We ran PBEsol on ordered Hf0.5Zr0.5O2 [#88] and found that its volume is 10.9 Å³ per atom.
We ran LDA on C6F6 [#14] and found that its volume is 10.9 Å³ per atom. In experiments on C6F6 (I41/a), the volume is 12.62 Å³/atom (125 K, diffraction).
We ran PBEsol on Fe2NiB [#82] (ε_[001] = +0.5%, uniaxial) and found that its volume is 9.2 Å³ per atom.
We ran HSE06 on Ti5Mg3 [Cmmm] and found that its density of states within about 0.2 eV of the Fermi level is 0.923 states/eV per atom.
When ZnCd3TeSe3 [#160] is calculated with MACE-MPA-0 (machine-learned potential), the lowest optical phonon at the zone centre (negative if imaginary) is 35.10 cm⁻¹.
We ran GFN1-xTB (tight binding) on PtNb2S4Se2 [#12] ((010) in-plane biaxial strain of +2.4%) and found that its density of states within about 0.2 eV of the Fermi level is 0.315 states/eV per atom.
We ran r²SCAN+rVV10 on CoBiS3 [#12] and found that its energy of formation is -0.39 eV per atom.
When Ba2CuFeO3S [#129] (-3.6% biaxial (100) strain at constant perpendicular cell length) is calculated with PBEsol+DMFT, the largest lasting moment of a d shell in the paramagnet is 4.642 μB and the largest instantaneous moment of a d shell is 4.675 μB.
When MoCo4Al5 [P4/mmm] is calculated with MACE-MPA-0 (machine-learned potential), the bulk modulus is 173 GPa.
When Cd2CrAl3O8 [#166] (in the Zn2CrAl3O8 lattice) is calculated with r2SCAN, the mean distance to the nearest neighbour is 1.896 Å and the mean distance from the Cd site to its 4 nearest neighbours is 2.041 Å.
We ran PET-OMat-S (machine-learned potential) on YMnPdGe2 [#119] and found that its volume is 18.2 Å³ per atom.
When Hf2TiPd2Ni2Sb4 [Pm] (at 8 GPa) is calculated with r2SCAN, the longest distance from Sb to its first shell of neighbours is 3.048 Å and the change in volume is -5.776 %.